Computed values

1. ordered Ta₁.₅Nb₁.₅RuC₂ (space group P-3m1), +2% uniaxial deformation along [1-100]: PBE a-axis lattice constant 3.171 angstrom, cell length c 18.47 angstrom, D_calc 11.20 g cm⁻³, mean nearest-neighbor separation 2.278 angstrom, shortest Ru–X distance (X in the first shell) 2.746 angstrom, first-shell Ru bond distance (max.) 3.171 angstrom
2. ordered In₁.₅Al₀.₅BSb₃ (space group C222): SevenNet-0 (machine-learned potential) (remark: doubtful: it relaxed to a cell whose proportions differ from the given one's by over 8%) Debye temperature Θ_D from the average sound velocity 153.4 K
3. LiNbO2 (space group P63/mmc), -0.5% biaxial strain in the (0001) plane: MACE-MPA-0 (machine-learned potential) cell volume per atom 10.1 Å3/atom; vs experimental value: unstrained LiNbO2 (P63/mmc): volume 9.66 Å³/atom (diffraction)
4. Ir1 Mo1 Si4 Ti2 (space group Pm), ε_biax = -1.5% in the (001) plane: PET-MAD-S 1.6 (machine-learned potential) cell volume per atom 14.1 Å3/atom
5. N3 Sc2 Y1 (space group P-3m1), +0.8% uniaxial deformation along [1-100]: PET-OMAD-S+D3(BJ) (machine-learned potential) E(ε) − E(0) 0.834 meV/atom, uniaxial stress σ (positive in tension) 2.803 GPa
6. Hf3 O8 Sn1 (space group P3m1), ε_biax = -3% in the (10-10) plane: LDA theoretical minimum direct band gap 3.751 eV
7. CdCrS2 (space group R3m): PET-OMat-S (machine-learned potential) ΔH_f -0.44 eV/atom
8. ordered Cd₀.₅Hg₀.₅Se₀.₅Te₀.₅ (space group Pmm2): PET-OMat-S (machine-learned potential) min. optical phonon freq. at Γ (imag. as negative) 23.57 1/cm
9. B8 Cr1 Fe1 (space group P2/m), +2.4% equibiaxial strain in (001), other strain components zero: LDA (remark: doubtful: the average over energy may be far from the value at the Fermi level itself, and can even change the other way) average DOS within approximately ±0.2 eV of the Fermi level 0.207 states/eV per atom
10. Mo5 N6 Nb1 (space group C2/m), +3% uniaxial deformation along [001]: PET-OMat-S (machine-learned potential) E(ε) − E(0) 16.40 meV/atom, uniaxial stress σ (positive in tension) 16.74 GPa
11. Cr1 Mn1 P8 (space group C2): PBE (remark: doubtful: it includes the strain energy of another functional's geometry) ΔH_f -0.31 eV/atom
12. Ti (titanium) (space group R-3m): r2SCAN (remark: doubtful: it includes the strain energy of another functional's geometry) total energy with respect to the P6/mmm structure 42.37 meV/atom
13. Al2 La1 O6 Y1 (space group I-42m), -3.6% equibiaxial strain in (001), other strain components zero: PBE theoretical energy gap 3.51 eV
14. tetragonal Ruddlesden-Popper Sr₃Hf₂O₇, at 4.5 gigapascals: PBEsol cell volume per atom 14.0 Å3/atom
15. cubic strontium titanate (space group Pm-3m), ε_biax = -1% in the (111) plane: RPBE cell volume per atom 12.4 Å3/atom; vs experimental value: unstrained SrTiO3 (Pm-3m): volume 11.91 Å³/atom (diffraction)
16. Ba2 O6 Pb1 Ti1 (space group Amm2), +3.6% equibiaxial strain in (100), other strain components zero: PBEsol directional harmonic mean hole mass ⟨1/m_h*⟩⁻¹ 1.346 m₀, E(ε) − E(0) 21.61 meV/atom, avg. in-plane stress (+ = tension) 6.319 GPa
17. Ba3 O9 Sn1 Ti2 (space group Cmmm): PBEsol first-shell Ba bond distance (max.) 2.893 angstrom
18. Ca1 Cd1 Mg2 S4 (space group Cm): PET-MAD-S 1.6 (machine-learned potential) (remark: without LO-TO splitting) highest-frequency Γ mode without LO–TO splitting 339 1/cm
19. In3SbS2Se4 (space group Cm), +0.5% uniaxial strain along [100]: LDA theoretical energy gap 0.32 eV
20. fcc nickel: PBE K_0 198 GPa; vs experimental value: bulk modulus 190 GPa (fcc)
21. As1 Ca1 In1 (space group P-62m): PET-OMAD-S (machine-learned potential) min. optical phonon freq. at Γ (imag. as negative) -59.04 1/cm
22. B2 CoTi: PBE c12 119.8 GPa, c44 68.50 GPa, maximum local spin moment 0.965 μB, Poisson's ratio (Hill) 0.318, aggregate compressional wave velocity V_P 6.222 km/s, speed of sound (shear waves, polycrystal) 3.215 km/s; vs experimental value: C12 129 GPa (rectangular parallelepiped resonance), C44 68 GPa (rectangular parallelepiped resonance)
23. TaSiCSn (space group P3m1): PET-MAD-S 1.6 (machine-learned potential) (remark: without LO-TO splitting) highest-frequency Γ mode without LO–TO splitting 920 1/cm
24. Ir1 Ni1 Pt2 Si4 (space group Pm), at 16 gigapascals: PBE first-shell Pt bond distance (max.) 2.855 angstrom, ΔV/V -7.023 %
25. CrTe₂ (chromium ditelluride), two-dimensional structure: PBEsol (remark: not the ground state) work function φ 5.07 eV
26. S4 Se2 W3, two-dimensional structure, uniaxial strain ε_xx = -1.5%, x ∥ shortest lattice vector: PBEsol a-axis lattice constant 3.140 angstrom, b 16.59 angstrom, mean nearest-neighbor separation 2.420 angstrom, distance between the outermost atomic planes 3.317 angstrom, shortest W–X distance (X in the first shell) 2.391 angstrom, first-shell W bond distance (max.) 2.530 angstrom
27. Mo3 N4 Ta1 (space group R-3m), at 12 gigapascals: PBE average DOS within approximately ±0.2 eV of the Fermi level 0.638 states/eV per atom
28. ZrSi (zirconium monosilicide) (space group Pm-3m): rSCAN average DOS within approximately ±0.4 eV of the Fermi level 1.213 states/eV per atom, total energy with respect to the Cmmm structure 255.2 meV/atom
29. HfZrTi2O8 (space group Cm): PBEsol ΔH_f -3.34 eV/atom
30. Ag3 Cl4 Cu1 (space group R-3m): PBE+D3(BJ) (remark: doubtful: the gap is so narrow that the bands may be crossed or inverted) theoretical minimum direct band gap 0.018 eV
31. As1 Na3 Se3 (space group P2₁3): LDA theoretical minimum direct band gap 1.955 eV
32. Cu1 Ni5 O8 (space group R-3m): PBE+U ΔH_f -0.98 eV/atom